First-principles data

Formula & Symmetry & System & Theory & Remark & Result & experiment \\
\hline
Cs2Li4MoO6 & P-3m1 & - & GGA-PBEsol & - & electron effective mass 1.21 electron masses & - \\
HfV3 & P4/nmm & - & HSE06 hybrid DFT & - & formation energy 0.1 eV per atom & - \\
In6GaSb7 & R3 & - & r2SCAN meta-GGA & - & density 5.582 g/cm³; mean distance to the nearest neighbour 2.774 Å; lattice constant a 12.15 Å; lattice constant c 11.25 Å; mean distance from the Sb site to its 4 nearest neighbours 2.813 Å & - \\
MnCo2Al3 & P4/mmm & - & r2SCAN meta-GGA & doubtful & volume 12 Å³ per atom & - \\
Cu2ZnGeTe4 & I-4 & +1% uniaxial strain along [001] & optPBE-vdW & - & calculated band gap 0.0 eV & - \\
Li2ReO3 & R-3c & - & r2SCAN meta-GGA & not the ground state & density of states within about 0.4 eV of the Fermi level 0.116 states/eV per atom; spin polarisation near the Fermi level 15.62 %; largest spin moment on one atom 2.515 μB & - \\
RbSbTe2 & R3m & - & r2SCAN meta-GGA & - & lowest optical phonon at the zone centre (negative if imaginary) 51.32 cm⁻¹ & - \\
NbMoSi2C4 & P3m1 & - & GGA-PBEsol & without LO-TO splitting & highest zone-center phonon 756 cm⁻¹ & - \\
IrIn2 & Fddd & -2.25% uniaxial strain along [100] & r2SCAN meta-GGA & - & volume 20 Å³ per atom & - \\
ZrHfSnSe6 & P3m1 & on the lattice of ZrTiSnSe6 & HSE06 hybrid DFT & - & calculated smallest direct gap 1.549 eV & - \\
GaAl3N3Sb & P3m1 & - & rev-vdW-DF2 & - & calculated band gap 0.0 eV & - \\
AgAlS2 & R3m & - & SCAN & - & volume 18 Å³ per atom & AgAlS2 (P3m1): volume 18.14 Å³/atom (diffraction) \\
Hf4Fe4Ir2Rh2AlIn3 & Fmm2 & - & PET-OMat-S (machine-learned potential) & - & volume 16 Å³ per atom & - \\
Pb3SnSe3Te & Amm2 & - & N12 & - & volume 30 Å³ per atom & - \\
Cd4Zn4Se7Te & Pmm2 & - & PET-OMat-S (machine-learned potential) & - & shear modulus (Hill average) 20.01 GPa; Young's modulus (Hill average) 52.61 GPa; Poisson's ratio (Hill average) 0.315; longitudinal speed of sound in a polycrystal 3.746 km/s; transverse speed of sound in a polycrystal 1.947 km/s; elastic Debye temperature 215.3 K & - \\
UReB3 & P6_3/mmc & +2.4% biaxial strain in the (0001) plane & HSE06 hybrid DFT & - & volume 12 Å³ per atom & unstrained UReB3 (P63/mmc): volume 11.40 Å³/atom (diffraction) \\
CuV3O8 & C2/m & -0.5% biaxial strain in the (010) plane & GGA-PBEsol & - & density of states within about 0.4 eV of the Fermi level 0.362 states/eV per atom; largest spin moment on one atom 0.188 μB & - \\
LiIn5S4Se4 & P-42m & -2% uniaxial strain along [110] & HSE06 hybrid DFT & - & calculated smallest direct gap 2.075 eV & - \\
IrMgIn3 & Pm-3m & on the lattice of CoMgIn3 & GGA-PBEsol & - & density of states within about 0.2 eV of the Fermi level 0.428 states/eV per atom & - \\
Sr4Hg5La & P4/mmm & - & MACE-MPA-0 (machine-learned potential) & without LO-TO splitting & highest zone-center phonon 98 cm⁻¹ & - \\
LiLu2NbO6 & P2_1/c & - & SevenNet-0 (machine-learned potential) & - & volume 12 Å³ per atom & - \\
CoAg6 & R-3m & - & r2SCAN meta-GGA & - & volume 17 Å³ per atom & - \\
CaMgPH & R-3m & -1% biaxial strain in the (0001) plane & r2SCAN meta-GGA & - & calculated band gap 1.6 eV & - \\
Zn2AlPN4 & I-4 & - & MACE-MPA-0 (machine-learned potential) & without LO-TO splitting & highest zone-center phonon 821 cm⁻¹ & - \\